DFT results

- Ruddlesden-Popper Ba2SnO4 in I4/mmm, -3.6% biaxial strain in the (001) plane: PBE (remark: without LO-TO splitting) highest Γ-point phonon frequency 695 cm⁻¹
- Pt2PdNiGe4 in Pm, no. 6: PBE cell volume per atom 16.0 Å^3/atom
- wurtzite magnesium telluride, ε_biax = -2.4% in the (0001) plane: PBEsol a-axis length 4.453 angstrom, unit cell dimension c 7.578 angstrom, crystallographic density Dx 3.878 g/cm3, average nearest-neighbor distance ⟨dNN⟩ 2.760 angstrom, minimum first-shell distance around Mg 2.760 angstrom, longest Mg–neighbour distance in the first coordination sphere 2.784 angstrom; vs measured: unstrained MgTe (P63mc): a = 4.54, c = 7.395 Å; unstrained MgTe (hexagonal, P63mc): density = 3.86 g/cm³
- Mg2CdZnS4 in I-42m, +1.2% biaxial strain in the (001) plane: PBE wavenumber of the lowest-lying optical phonon at the Brillouin zone centre (negative if imaginary) 76.59 cm⁻¹, mean electronic dielectric constant ε∞ 4.938, zero-frequency electronic refractive index (directional average) 2.222, birefringence (ne − no) -0.048
- SiGe in R3m, no. 160, ε_biax = -1% in the (11-20) plane: HSE06 calculated minimum direct energy gap 1.413 eV
- GaBNAs in P-6m2, no. 187, uniaxial strain ε = -1% along [11-20]: HSE06@PBE calculated minimum direct energy gap 1.204 eV
- SnSi2 in Fm-3m, no. 225: PBEsol+SOC density of states at the Fermi level 0.638 states/eV per atom
- ZrTiO4 (zirconium titanate) in Cmmm, no. 65, ε_biax = +0.8% in the (100) plane: PET-OMAD-S (machine-learned potential) wavenumber of the lowest-lying optical phonon at the Brillouin zone centre (negative if imaginary) -210.2 cm⁻¹
- GaSn2N in P63/mmc: PET-OMAD-S (machine-learned potential) (remark: without LO-TO splitting) highest Γ-point phonon frequency 186 cm⁻¹
- Ru4N in Pm-3m: PBEsol cell volume per atom 12.3 Å^3/atom
- La3Pd3As4 in I-43d: MACE-MPA-0 (machine-learned potential) wavenumber of the lowest-lying optical phonon at the Brillouin zone centre (negative if imaginary) 26.23 cm⁻¹
- SrCd2As2 in P-3m1, +1.2% biaxial strain in the (0001) plane: PBEsol wavenumber of the lowest-lying optical phonon at the Brillouin zone centre (negative if imaginary) 60.19 cm⁻¹
- Ru8Fe4B in Fd-3m, no. 227: PBE net magnetization 0.03 Bohr magnetons per atom
- wurtzite indium antimonide, ε_biax = +1% in the (0001) plane: AM05 cell volume per atom 35.9 Å^3/atom; vs measured: unstrained InSb (F-43m): volume = 33.85 Å³/atom (diffraction)
- Mn3CoAg3O8 in P-1, no. 2: PBE+U a-axis length 5.946 angstrom, cell length b 6.098 angstrom, unit cell dimension c 6.999 angstrom
- MoO3 in Ama2: optB88-vdW calculated minimum direct energy gap 2.981 eV; vs measured: MoO3 (orthorhombic alpha-MoO3, Pnma): smallest direct gap = 3.2 eV (nanostructure, diffuse reflectance spectroscopy)
- BiSc3Se2Te4 in R3m: rev-vdW-DF2 cell volume per atom 28.9 Å^3/atom
- SiO2 (silica) in P6222, no. 180, uniaxial strain ε = +3% along [0001]: PET-MAD-S 1.6 (machine-learned potential) cell volume per atom 13.7 Å^3/atom; vs measured: unstrained SiO2 (P6222): volume = 13.23 Å³/atom (diffraction)
- Cd3MgSe3Te in P3m1, +1.5% uniaxial strain along [11-20], other dimensions held: HSE06@PBE calculated electronic band gap 1.39 eV
- Ti3V2Ge3 in P63/mcm, no. 193, uniaxial strain ε = -0.8% along [0001]: MACE-MPA-0 (machine-learned potential) energy relative to the unstrained structure 0.972 meV atom⁻¹, uniaxial tensile stress (negative in compression) -2.556 GPa
- Cd6S5Se in P-4m2: PBEsol E_form -0.63 eV atom⁻¹
- RbVCl3 in P63/mmc, no. 194, ε_biax = +2.25% in the (0001) plane: PBE (0001) out-of-plane strain -0.529 %
- Sn3S2Se4 in P-3m1, P-3m1 order with 17% unlike pairs: TPSS (remark: doubtful: it includes the strain energy of another functional's geometry) total-energy difference E − E(ordered P3m1) 0.160 meV atom⁻¹
- Fe3NiO in Pm-3m, no. 221, constrained to the Fe3NiN lattice: PBEsol (remark: doubtful) density of states at the Fermi level 0.875 states/eV per atom, electron spin polarization in an energy window around EF -82.70 %
- GeSb2Se4 in R-3m, no. 166: rVV10 a-axis length 4.096 angstrom, unit cell dimension c 37.59 angstrom, crystallographic density Dx 5.765 g/cm3, average nearest-neighbor distance ⟨dNN⟩ 2.835 angstrom
- AuIn2 in Fm-3m, no. 225: PBE cell volume per atom 25.2 Å^3/atom; vs measured: volume = 22.91 Å³/atom (diffraction)
- Re2S3Se in P3m1, no. 156, constrained to the W2S3Se lattice: rev-vdW-DF2 average nearest-neighbor distance ⟨dNN⟩ 2.426 angstrom, ⟨d⟩ from the Re site to its 6 NNs 2.446 angstrom
- LaMnCo in Imma, no. 74, ε_biax = +3% in the (001) plane: PBE cell volume per atom 17.8 Å^3/atom
- TiSiO4 (titanium orthosilicate) in Cmmm, no. 65, ε_biax = +1% in the (010) plane: PBE wavenumber of the lowest-lying optical phonon at the Brillouin zone centre (negative if imaginary) -116.2 cm⁻¹
- MgMnTe4 in P21/c, no. 14: PBEsol crystallographic density Dx 6.722 g/cm3, average nearest-neighbor distance ⟨dNN⟩ 2.622 angstrom, a-axis length 6.702 angstrom, cell length b 6.601 angstrom, unit cell dimension c 6.587 angstrom, β (conventional cell) 91.53 deg
- In4AlSb5 in Cm, no. 8: PET-OMAD-S (machine-learned potential) wavenumber of the lowest-lying optical phonon at the Brillouin zone centre (negative if imaginary) 37.92 cm⁻¹
- Na4PNBr2 in P3m1, no. 156, constrained to the Na4PNCl2 lattice: PBE average nearest-neighbor distance ⟨dNN⟩ 2.509 angstrom, ⟨d⟩ from the Br site to its 6 NNs 2.934 angstrom